Gd3Ni (Pnma): calculated and measured properties

Volume. Calculations give 26.86 Å³/atom with DFT (PBE) and 27.28 Å³/atom with DFT (r2SCAN). In the lab it is 26.74 Å³/atom (diffraction).